Simulation summary

compound, space group, case, lab value, method, theoretical minimum direct band gap [eV]
ScAlN2, P3m1, -, -, GW (G0W0 from PBE), 4.537
platinum monosulfide, P4_2/mmc, -1.5% uniaxial strain along [001], unstrained PtS (P42/mmc): optical gap 0.8 eV (298 K), HSE06@PBE, 1.674
cesium auride, Pm-3m, -1.2% biaxial strain in the (110) plane, -, HSE06@PBE, 1.391
BN, F-43m, +2% biaxial strain in the (110) plane, "BN (hexagonal layered, P63/mmc): smallest direct gap 6.36 eV (film, 300 K, photocurrent excitation spectroscopy)", HSE06@PBE, 9.997
zinc(II) oxide, -, +2.4% biaxial strain in the (0001) plane, unstrained ZnO (P63mc): band gap 3.4 eV (298 K), r²SCAN, 1.240
Ga2AlN3, P3m1, +2% biaxial strain in the (0001) plane, "Ga2AlN3 (alloy, P63mc): band gap 4.09 eV (film, photoluminescence peak)", GGA-PBEsol, 2.043
MgGeN2, R-3m, -1.5% biaxial strain in the (0001) plane, "MgGeN2 (Pna21): band gap 4.28 eV (film, optical transmittance)", PW91, 2.839
TlBiTe2, R-3m, -, -, optB88-vdW, 0.471
antifluorite lithium selenide, -, "+2% biaxial strain in the (111) plane, other dimensions held", -, PBE+D3(BJ), 3.462
SrGaSiH, P3m1, "+2% biaxial strain in the (0001) plane, other dimensions held", -, PBE+D3(BJ), 0.791
GaBP2, P-4m2, -, -, HSE06@PBE, 1.421
zinc-blende boron phosphide, F-43m, -3% biaxial strain in the (111) plane, "BP (F-43m): smallest direct gap 4.25 eV (film, photo- and electroreflectance)", GFN1-xTB (tight binding), 2.553